Calculated properties

| compound | space group | case | experimental value | method | remark | result |
|---|---|---|---|---|---|---|
| Nb1 O5 Sb1 | Cc | - | - | DD-r²SCANH with spin-orbit coupling | - | excess of the least direct gap over the band gap by DD-r2SCANH 0.29 eV |
| Al1 Ge1 Te3 | R-3 | - | - | DD-RSH-CAM with spin-orbit coupling | - | calculated excess of the least direct gap over the band gap by DD-RSH-CAM 0.03 eV |
| Li2 Mn3 Ni1 O8 | R-3m | - | LiNi0.5Mn1.5O4 (P4332): ordered moment 2.8 μB (for Mn, at 5 K, by neutron diffraction, on a powder); LiNi0.5Mn1.5O4 (cation-ordered cubic spinel, P4332): saturation moment per atom 0.4571 μB (powder, 2 K, VSM magnetization isotherm) | r²SCAN+U | - | largest atomic moment 2.65 μB; magnetisation 0.60 T; lead of parallel spins over the best other order -27 meV per magnetic atom |
| CoP2O6 (cobalt metaphosphate) | C2/c | - | - | r2SCAN | - | density 3.39 g/cm³; energy above competing phases -37 meV/atom; cohesive energy 5.27 eV/atom |
| Mg3 Nb6 O11 | P-3m1 | - | - | r²SCAN with independent particles and HSE06's gap, where absorption reaches 1 per μm | by direct transitions alone, 0.49 eV above the indirect gap | photon energy at which absorption reaches 1 per μm 1.71 eV |
| Al4 O11 Sc4 | P1 | - | - | r2SCAN | - | electronic permittivity by r2SCAN 5.07 |
| inverse spinel nickel aluminum oxide | Imma | - | NiAl2O4 (cubic, Fd-3m): formation enthalpy -1920.5 kJ/mol (298 K) | r²SCAN+U | - | formation energy -2.73 eV per atom |
| BaAg4Ge2 | Cmmm | - | - | r2SCAN | - | calculated band gap 0.00 eV |
| As1 Pd3 | I-4 | - | - | r2SCAN | - | magnetic moment 0.00 μB per atom |
| Al3 Au1 Ta2 | P63/mmc | - | - | r2SCAN | - | root-mean-square Fermi velocity 4.57 10⁵ m/s; plasma frequency along a 2.18 eV; plasma frequency along b 2.18 eV; plasma frequency along c 3.46 eV |
| As1 S3 Sc4 | Cmmm | - | - | r2SCAN | - | bulk modulus 101 GPa |
| La2 O5 Zr1 | Pnma | - | - | HSE06 | - | volume 15.6 Å³ per atom |
| As4 Pb1 Si1 Zn2 | I-4 | temperature: 900, bands: hse06, carriers: holes, doping: 19 | - | strained cells' levels (r²SCAN, without spin-orbit coupling) | - | holes' deformation potential 1.9 eV |
| ZrMn6Sn6 | P6/mmm | - | - | r2SCAN | - | calculated band gap 0.00 eV |
| Co1 Ga6 In2 | Fm-3m | - | - | r²SCAN, with independent particles | - | film's extinction coefficient k at 193 nm 2.22; film's refractive index n at 193 nm 0.31 |
| Zn2GeTe4 | I-42m | - | - | r2SCAN | - | bulk modulus 32 GPa |
| Ti5Ru | P4/mmm | - | - | r2SCAN | - | width of the hyperbolic range of photon energy 0.00 eV; chroma C* 2; lightness L* 77; redness a* -1; yellowness b* -2; least plasma energy over polarisations 2.85 eV |
| Ba1 O10 Si3 Y2 | P21/m | - | - | HSE06, with r²SCAN's spin-orbit correction | - | calculated band gap in the photodiode 6.67 eV |
| WCl4 | C2/m | (20-1) surface | - | r²SCAN+rVV10 | - | surface energy 0.14 J/m² |
| SnGe3Te4 | R3m | - | - | r²SCAN+rVV10 | - | lattice thermal conductivity along a at 300 K by the Boltzmann equation in r2SCAN 2.51 W/(m K); lattice thermal conductivity along b at 300 K by the Boltzmann equation in r2SCAN 2.51 W/(m K); lattice thermal conductivity along c at 300 K by the Boltzmann equation in r2SCAN 2.03 W/(m K); free path beyond which half of the heat is carried at 300 K by the Boltzmann equation in r2SCAN 10.4 nm; mean lattice thermal conductivity with one isotope of each element at 300 K by the Boltzmann equation in r2SCAN 2.38 W/(m K); share of the heat-carrying phonons' scattering that is by four-phonon collisions at 300 K by the Boltzmann equation in r2SCAN 14.0 % |
| K2MoO4 (potassium molybdate(VI)) | C2/m | - | formation enthalpy -1498.7 kJ/mol (298 K) | r2SCAN | - | formation energy -2.28 eV per atom |
| Ga1 Te5 Y5 | C2/m | - | - | HSE06 | - | density 5.56 g/cm³; energy above competing phases 25 meV/atom |
| Ag6 Cd1 (14-50) | R-3 | - | - | r2SCAN | - | work function 4.32 eV |
| Ge1 O8 Zr3 | P-43m | - | - | HSE06 | - | calculated band gap 5.70 eV |